We ran PBEsol on BaTeO4 [I4_1/a, No. 88] and found that its ⟨ε∞⟩ is 3.635, its n∞ (orientational average) is 1.907 and its ne − no is 0.009.

We ran LDA on a Br-for-Te substitution (Br_{Te}) in HgCdSeTe [Pmm2, No. 25] (Br doping level: 12.5%) and found that its calculated electronic gap between occupied and empty levels is 0.000 eV.

When an O-for-N substitution (O_{N}) in Ca2NCl [R-3m, No. 166] (1 in every 7 substituted) is calculated with r²SCAN, the calculated maximum bandgap in the neighbourhood of the Fermi energy is 2.642 eV and the calculated electronic gap between occupied and empty levels is 0.000 eV.

When Ca2BaS3(11-20) surface [P-3m1, No. 164] (6.2 Å slab) is calculated with PBEsol, the calculated energy band gap is 1.43 eV.

We ran PBE on B2 AlCo (remark: doubtful) and found that its electronic density of states near the Fermi level (within about 0.4 eV) is 0.427 states/eV per atom.

When AlInPAs(11-20) surface [R3m, No. 160] (4.1 Å slab) is calculated with revPBE (remark: doubtful: it includes the strain energy of another functional's geometry), the γ_surf is 0.37 J m⁻².

We ran r²SCAN on CoTiSi(001) surface [Pnma, No. 62] (10.3 Å slab) (remark: doubtful: it includes the strain energy of another functional's geometry) and found that its γ_surf is 2.90 J m⁻².

We ran PBE on a sheet of BAs [P-6m2] (1 layer) and found that its electron affinity χ is 4.16 eV.

We ran PBE+D3 on a sheet of SnSSe [P3m1] (2 layers) and found that its IP is 6.31 eV.

We ran LDA on a neutral Co-on-Pd antisite in Fe4Co3Pd [Im-3m] (32-atom cell) (remark: doubtful) and found that its electronic density of states near the Fermi level (within about 0.4 eV) is 0.942 states/eV per atom.

We ran r²SCAN on MnP-type RhGe(100) surface (8.5 Å slab) and found that its E_vac − EF is 4.74 eV.

When ferrite (Fe) is calculated with PBE, the electronic density of states near the Fermi level (within about 0.2 eV) is 0.959 states/eV per atom, the average vF is 3.995 10⁵ m/s, the spin polarisation in the vicinity of the Fermi level is 47.31 % and the largest on-site spin moment is 2.216 μB. In the lab, it shows an ordered moment of 2.22 μB (bcc, for Fe, polarised neutron diffraction).

We ran rVV10 on a slab cut parallel to the (001) plane of TaSi2 (ca. 8 Å thick, outermost silicon exchanged for aluminum) and found that its E_vac − EF is 3.28 eV.

We ran PBE0@PBE on GaInSe2 [R3m, No. 160] and found that its calculated energy band gap is 1.56 eV.

We ran PBEsol on a 2D sheet of ReNa2I3Br3 and found that its net magnetic moment μ is 0.33 μ_B/atom.

When TiZrN(100) surface [Pmn2_1, No. 31] (6.4 Å slab) is calculated with PBE, the E_vac − EF is 3.08 eV.

When Al2AgTi(110) surface [P4/mmm, No. 123] (6.1 Å slab) is calculated with PBEsol, the electronic density of states near the Fermi level (within about 0.2 eV) is 0.905 states/eV per atom.

When 1T-PtSe2 [P-3m1] is calculated with LDA, the electronic density of states near the Fermi level (within about 0.2 eV) is 0.251 states/eV per atom.

We ran PBE on a Ge-for-Al substitution (Ge_{Al}) in AlMg [R-3m, No. 166] (1 in every 16 substituted) and found that its unit-cell parameter a is 3.064 Å, its c lattice constant is 14.42 Å, its mean dopant–neighbour distance over the 12 closest atoms is 3.037 Å and its relative variation of the volume per atom is 0.080 %.

We ran PBEsol on cinnabar CdTe(10-10) surface [P3_121, No. 152] (17.0 Å slab) and found that its IP is 4.84 eV. In experiments on CdTe (phase not stated), the ionisation energy is 5.78 eV (photothreshold).

We ran MACE-MPA-0+D3(BJ) (machine-learned potential) on a neutral O vacancy (V_{O}) (site 3 of 4) in Zn3CdO4 [P3m1, No. 156] (32-site supercell, all Δμ = 0 relative to the elemental phases) and found that its defect formation enthalpy ΔHf is 4.45 eV.

When Ga3In3S2Se4 [Cm, No. 8] is calculated with HSE06@PBE, the calculated smallest direct gap is 1.212 eV.

We ran LDA on AlGa4P5 [R3m, No. 160] and found that its ΔEf is -0.45 eV/atom.

We ran PBEsol on Zn substituting for Al (site 1 of 2) in InAl2P3 [P3m1] (1 in 8) and found that its ΔE_sub is 1.30 eV.

We ran PBE on the (001) surface of MnWO4 [P2/c] (7.5 Å film) and found that its largest on-site spin moment is 4.521 μB.

We ran PBEsol on LiAsSe2 [C2/m, No. 12] and found that its wavenumber of the lowest-lying optical phonon at the Brillouin zone centre (negative if imaginary) is 67.69 cm⁻¹.

We ran PET-OMat-S (machine-learned potential) on Si2CGe [P3m1, No. 156] and found that its volume per atom is 16.1 A^3/atom.

When AlMn2B2 MAB phase [Cmmm, No. 65] is calculated with PBEsol, the unit-cell parameter a is 2.872 Å, the lattice parameter b is 11.00 Å and the c lattice constant is 2.797 Å. Experimentally, it has a = 2.92, b = 11.061, c = 2.896 Å (powder XRD, on the paper's own axes).

When a 2D sheet of ZrSeTe [P3m1, No. 156] (number of layers: 2) is calculated with PBE+D3(BJ) (remark: doubtful), the E_vac − EF is 4.98 eV.

When CrB-type CaSi is calculated with PBEsol, the volume per atom is 23.0 A^3/atom. Experiment gives CaSi (Cmcm) a volume of 24.22 Å³/atom (diffraction).

We ran r²SCAN on Sb substituting for Ge in GeSi7 [P3m1] (1 in 4) and found that its unit-cell parameter a is 3.882 Å, its c lattice constant is 12.66 Å, its mean dopant–neighbour distance over the 4 closest atoms is 2.558 Å and its relative variation of the volume per atom is 1.329 %.

We ran PBE on a Nb-for-W substitution (Nb_{W}) in a sheet of WTe2 (Nb doping level: 8.33%) and found that its electronic density of states near the Fermi level (within about 0.4 eV) is 0.229 states/eV per atom.